crystal & space group & case & functional & remark & result & expt. \\
\hline
CdI2-type silicon disulfide & P-3m1 & at 600 K & r2SCAN+rVV10 & - & κL 11 W/(m·K); lattice contribution to thermal conductivity in the isotopically pure limit 11 W/(m·K); κph with boundary scattering for 100 nm grains 8.8 W/(m·K); lattice thermal diffusivity 5.2 mm²/s; ρc_v 2.15 MJ/(m³ K); anharmonic linewidth/frequency (heat-capacity-weighted, %) 2.4 & - \\
trigonal BiPtSbO6 & P-31c & at 600 K & r²SCAN & - & κL 3.8 W/(m·K); lattice contribution to thermal conductivity in the isotopically pure limit 3.9 W/(m·K); κph with boundary scattering for 100 nm grains 3.1 W/(m·K); lattice thermal diffusivity 1.3 mm²/s; ρc_v 2.87 MJ/(m³ K); anharmonic linewidth/frequency (heat-capacity-weighted, %) 2.2 & - \\
larnite (dicalcium silicate) & - & at 600 K & r²SCAN & - & κL 1.9 W/(m·K); lattice contribution to thermal conductivity in the isotopically pure limit 1.9 W/(m·K); κph with boundary scattering for 100 nm grains 1.8 W/(m·K); lattice thermal diffusivity 0.62 mm²/s; ρc_v 3.05 MJ/(m³ K); anharmonic linewidth/frequency (heat-capacity-weighted, %) 6.1 & - \\
tetragonal MgGa2Te4 & I-4 & at 600 K & r2SCAN+rVV10 & - & κ_lat (a axis) 1.8 W/(m·K); LTC along the b-axis 1.8 W/(m·K); κ_lat (c axis) 2.4 W/(m·K) & - \\
matlockite-type barium fluoroiodide & - & at 300 K & r2SCAN+rVV10 & - & κL 2.2 W/(m·K); lattice contribution to thermal conductivity in the isotopically pure limit 2.2 W/(m·K); κph with boundary scattering for 100 nm grains 1.8 W/(m·K); lattice thermal diffusivity 1.6 mm²/s; ρc_v 1.40 MJ/(m³ K); anharmonic linewidth/frequency (heat-capacity-weighted, %) 2.8 & - \\
monoclinic MgSb2S4 & C2/m & at 600 K & r2SCAN+rVV10 & - & LTC along the b-axis 3.1 W/(m·K) & - \\
alpha-quartz silica & P3_221 & at 300 K & r²SCAN & - & κ_lat (a axis) 5.1 W/(m·K); LTC along the b-axis 5.1 W/(m·K); κ_lat (c axis) 9.1 W/(m·K) & thermal conductivity 6.21 W/(m K) (in the basal plane, 300 K, TPRC recommended value from measurements), thermal conductivity 12 W/(m K) (quartz, along c, normal conditions) \\
rhombohedral Zn3InAlO6 & R3m & at 600 K & r²SCAN & - & κL 11 W/(m·K); lattice contribution to thermal conductivity in the isotopically pure limit 11 W/(m·K); κph with boundary scattering for 100 nm grains 7.0 W/(m·K); lattice thermal diffusivity 3.3 mm²/s; ρc_v 3.36 MJ/(m³ K); anharmonic linewidth/frequency (heat-capacity-weighted, %) 2.4 & - \\
CaB4S7 & Pmn21 & at 600 K & r²SCAN & - & κL 1.6 W/(m·K); lattice contribution to thermal conductivity in the isotopically pure limit 1.6 W/(m·K); κph with boundary scattering for 100 nm grains 1.5 W/(m·K); lattice thermal diffusivity 0.67 mm²/s; ρc_v 2.39 MJ/(m³ K); anharmonic linewidth/frequency (heat-capacity-weighted, %) 5.2 & - \\
Rb2Ti(IO3)6 & R-3 & at 300 K & r²SCAN & - & κL 1.2 W/(m·K); lattice contribution to thermal conductivity in the isotopically pure limit 1.2 W/(m·K); κph with boundary scattering for 100 nm grains 1.0 W/(m·K); lattice thermal diffusivity 0.58 mm²/s; ρc_v 2.02 MJ/(m³ K); anharmonic linewidth/frequency (heat-capacity-weighted, %) 3.3 & - \\
monoclinic Tm(SO4)(OH) & P2_1/c & at 300 K & r²SCAN & - & κ_lat (a axis) 1.9 W/(m·K); LTC along the b-axis 1.6 W/(m·K); κ_lat (c axis) 2.0 W/(m·K) & - \\
CaMnTeO6 & P312 & at 300 K & r2SCAN+U & - & κ_lat (a axis) 17 W/(m·K); LTC along the b-axis 17 W/(m·K); κ_lat (c axis) 6.1 W/(m·K) & - \\
monoclinic NbV3O8 & Cm & at 600 K & r2SCAN+U & - & κL 3.4 W/(m·K); lattice contribution to thermal conductivity in the isotopically pure limit 3.4 W/(m·K); κph with boundary scattering for 100 nm grains 2.8 W/(m·K); lattice thermal diffusivity 1.1 mm²/s; ρc_v 3.12 MJ/(m³ K); anharmonic linewidth/frequency (heat-capacity-weighted, %) 4.8 & - \\
trigonal Ca3TeSe2 & P-3m1 & at 300 K & r2SCAN+rVV10 & - & κ_lat (a axis) 7.3 W/(m·K); LTC along the b-axis 7.3 W/(m·K); κ_lat (c axis) 7.4 W/(m·K) & - \\
tetragonal FeGeMoO6 & P4_2nm & at 600 K & r2SCAN+U & - & κ_lat (a axis) 6.8 W/(m·K); LTC along the b-axis 6.8 W/(m·K); κ_lat (c axis) 6.9 W/(m·K) & - \\
Cu2ZnSiTeS3 & Cm & at 600 K & r²SCAN & - & κ_lat (a axis) 3.0 W/(m·K); LTC along the b-axis 2.4 W/(m·K); κ_lat (c axis) 2.7 W/(m·K) & - \\
tetragonal niobium phosphide & I4_1md & at 300 K & r²SCAN & metallic, and in good metals electrons carry most of the heat; the lattice part leaves out scattering by electrons, so may be too high & κ_lat (a axis) 58 W/(m·K); LTC along the b-axis 58 W/(m·K); κ_lat (c axis) 39 W/(m·K) & - \\
Cu2Te2O5Br2 & P-4 & at 300 K & r²SCAN & - & κL 0.81 W/(m·K); lattice contribution to thermal conductivity in the isotopically pure limit 0.81 W/(m·K); κph with boundary scattering for 100 nm grains 0.69 W/(m·K); lattice thermal diffusivity 0.42 mm²/s; ρc_v 1.90 MJ/(m³ K); anharmonic linewidth/frequency (heat-capacity-weighted, %) 3.1 & - \\
monoclinic Ba3B6O11(OH)2 & Pc & at 300 K & r²SCAN & - & κ_lat (a axis) 2.3 W/(m·K); LTC along the b-axis 0.97 W/(m·K); κ_lat (c axis) 0.82 W/(m·K) & - \\
KNaV2O6 & C2/c & at 300 K & r²SCAN & - & κL 1.9 W/(m·K); lattice contribution to thermal conductivity in the isotopically pure limit 1.9 W/(m·K); κph with boundary scattering for 100 nm grains 1.7 W/(m·K); lattice thermal diffusivity 0.88 mm²/s; ρc_v 2.12 MJ/(m³ K); anharmonic linewidth/frequency (heat-capacity-weighted, %) 4.3 & - \\
Sr2CaRhO6 & P21/c & at 300 K & r²SCAN & - & κL 2.4 W/(m·K); lattice contribution to thermal conductivity in the isotopically pure limit 2.4 W/(m·K); κph with boundary scattering for 100 nm grains 1.9 W/(m·K); lattice thermal diffusivity 0.97 mm²/s; ρc_v 2.47 MJ/(m³ K); anharmonic linewidth/frequency (heat-capacity-weighted, %) 3.4 & - \\
rhombohedral YAuTe2 & R3m & at 300 K & r2SCAN+rVV10 & - & κ_lat (a axis) 1.2 W/(m·K); LTC along the b-axis 1.2 W/(m·K); κ_lat (c axis) 0.46 W/(m·K) & - \\
orthorhombic Sr2ScGaS5 & Cmc2_1 & at 600 K & r²SCAN & - & κ_lat (a axis) 2.2 W/(m·K); LTC along the b-axis 0.79 W/(m·K); κ_lat (c axis) 0.95 W/(m·K) & - \\
orthorhombic Na3BaSr2Sb3 & Amm2 & at 600 K & r2SCAN+rVV10 & - & κL 1.1 W/(m·K); lattice contribution to thermal conductivity in the isotopically pure limit 1.1 W/(m·K); κph with boundary scattering for 100 nm grains 0.93 W/(m·K); lattice thermal diffusivity 0.88 mm²/s; ρc_v 1.26 MJ/(m³ K); anharmonic linewidth/frequency (heat-capacity-weighted, %) 3.3 & - \\